Calculated properties

Formula & Space group & Theory & Remark & Result & experiment \\
\hline
hexagonal YbPdTl & No. 189 & PBEsol, Reuss's bound at 300 K & - & B$_R$ (300 K, PBEsol) 71 GPa & - \\
rhombohedral LiNbS$_2$ & No. 160 & r2SCAN & - & net magnetization 0.00 μ_B/atom & - \\
hexagonal TeO$_2$ (tellurium dioxide) & No. 171 & HSE06 & - & theoretical band gap E$_g$ 3.85 eV & TeO2 (amorphous): optical gap = 3.79 eV (bulk glass) \\
tetragonal KRh$_2$As$_2$ & No. 139 & linear response in PBEsol & - & dimensionless e-ph coupling constant 0.26 & - \\
rhombohedral MoAl$_5$ & No. 155 & r2SCAN & - & net magnetization 0.00 μ_B/atom & - \\
MgAl2S4 & I-4 & r2SCAN & - & atomic volume 22.1 Å³ per atom & MgAl2S4 (Pnma): volume = 19.10 Å³/atom (diffraction) \\
BaSi2-type barium digermanide & - & r2SCAN+rVV10 & without LO-TO splitting & highest Γ-point phonon frequency 290 cm^-1 & - \\
tetragonal LiPb$_2$ & No. 141 & r2SCAN, for the best-conducting or the mean polarisation & - & first plasmon energy E$_p$ (best-conducting or mean polarisation) 12.31 eV & - \\
tetragonal LaZn$_2$Ga$_2$ & No. 139 & r2SCAN & - & formation energy per atom -0.59 eV/atom & - \\
orthorhombic K$_3$BP$_2$ & No. 71 & r2SCAN+rVV10 & - & formation energy per atom -0.53 eV/atom & - \\
V2O5 & P4/n & r2SCAN+rVV10 & - & lowest optical phonon frequency 105 cm^-1; highest Γ-point phonon frequency including LO–TO splitting 1063 cm^-1 & - \\
trigonal Li$_5$Zn$_2$P$_3$ & No. 156 & r2SCAN & - & net magnetization 0.00 μ_B/atom & - \\